Simulation summary

| compound | symmetry | case | theory | remark | mean atomic volume [Å³ per atom] | experimental value |
|---|---|---|---|---|---|---|
| Cu₃In₅SbSn₃ | Amm2, no. 38 | uniaxial strain ∥ [010]: +1.6% | PBEsol | - | 23 | - |
| cubic BaF₂ | - | - | r2SCAN+rVV10 | - | 20 | volume = 19.86 Å³/atom (diffraction) |
| L12 Fe₃Pt | Pm-3m, no. 221 | - | LDA | doubtful | 11 | volume = 14.49 Å³/atom (diffraction) |
| Sn2CSi | P3m1 | - | PET-OMat-S (machine-learned potential) | - | 22 | - |
| Fe₂Ni₂Pt | R-3m, no. 166 | - | PBEsol | - | 12 | - |
| CsF₂K | P4/mmm, no. 123 | - | PBE | - | 25 | - |
| O₆Sr₂TiZr | I4/m, no. 87 | - | BLYP | - | 14 | - |
| TaNbCN | R3m | +1.5% biaxial strain in the (11-20) plane | LDA | - | 11 | - |
| AsIn₂Sb | P-4m2, no. 115 | - | PET-MAD-S 1.6 (machine-learned potential) | - | 32 | - |
| Br₂Cr | P4₂/mnm, no. 136 | under 3 GPa | LDA | - | 23 | - |
| AlO₆Sc₂Ti | Fm-3m, no. 225 | - | PBEsol | - | 10 | - |
| MoN₂W | Pmm2, no. 25 | biaxial ε∥ = +1%, (010) plane | revTPSS | - | 10 | - |
| N₂SnZn | P-6m2, no. 187 | - | PBE+D3(BJ) | - | 15 | - |
| CoGe | Pm-3m, no. 221 | - | PBEsol | - | 12 | - |
| Ba2Si | Fm-3m | +0.75% biaxial strain in the (001) plane | rSCAN | - | 44 | - |
| InN | F-43m, no. 216 | biaxial ε∥ = -1.6%, (001) plane | PBE | - | 16 | unstrained InN (P63mc): volume = 15.39 Å³/atom (diffraction) |
| MnS | P6₃/mmc, no. 194 | uniaxial strain ∥ [0001]: -3.6% | PBE | - | 16 | unstrained MnS (F-43m): volume = 21.95 Å³/atom (diffraction) |
| O₆PbSrTa₂ | P4/mmm, no. 123 | - | PBEsol | - | 13 | - |
| AlGa₄P₅ | I-4m2, no. 119 | - | PET-MAD-S 1.6 (machine-learned potential) | - | 20 | - |
| AgGaS2 | Ama2 | - | PBE+D3 | - | 22 | AgGaS2 (I-42d): volume = 21.30 Å³/atom (diffraction) |
| CaMn₃Te₄ | P-3m1, no. 164 | - | PBEsol | not the ground state | 24 | - |
| KNaBr3 | R-3c | - | PBE | - | 34 | - |
| Au | Cmcm, no. 63 | - | PET-OMAD-S (machine-learned potential) | doubtful | 17 | Au (Fm-3m): volume = 16.96 Å³/atom (diffraction) |
| InI | Cmcm | - | PBEsol | - | 35 | volume = 37.35 Å³/atom (diffraction) |